Pb2Sn6Se7S [#8], +1% isotropic strain within the (010) plane | HSE06 | calculated electronic band gap: 0.8 eV
SrSn2Sb2 [R-3m] | LAK | calculated electronic band gap: 0.0 eV
cubic double perovskite Ba2MgWO6 | WC | calculated electronic band gap: 2.9 eV
CH4N2Se [#62] | HSE06+D3 | calculated electronic band gap: 4.2 eV
SnTeS4 [#10] | rev-vdW-DF2 | calculated electronic band gap: 0.6 eV
HgO [#154], -0.75% isotropic strain within the (10-10) plane | DSH | calculated electronic band gap: 3.2 eV [observed: unstrained HgO (Pnma): band gap 2.19 eV (powder, photoconductivity)]
Mg2Ru3O8 [#12] | HSE06 (remark: doubtful) | calculated electronic band gap: 0.6 eV
In3S4 [Cmmm] | N12-SX | calculated electronic band gap: 0.0 eV
YAlO2S [#99] | PBE0 | calculated electronic band gap: 5.5 eV
TiPt2S2Se4 [#164], -2% isotropic strain within the (0001) plane | rev-vdW-DF2 | calculated electronic band gap: 0.0 eV
anosovite-type Ta3N5, uniaxial [001] strain of -3% | HSE06 | calculated electronic band gap: 2.2 eV
Sr3Cr2N8 [#166], lattice fixed to that of Sr3Cr2O8 | r2SCAN | calculated electronic band gap: 0.0 eV
CoCuAl [#216] | PBEsol+DMFT | calculated electronic band gap: 0.0 eV
Mo2V2STe7 [#156], uniaxial [0001] strain of +0.5% | HSE06+D3(BJ) | calculated electronic band gap: 0.0 eV
Bi2Ge2O7 [#227], uniaxial strain ∥ [001]: +2.4%, transverse dimensions constant | DD-r2SCANH | calculated electronic band gap: 4.0 eV
CuAsSe4 [#12] | HSE06+D3(BJ) | calculated electronic band gap: 0.0 eV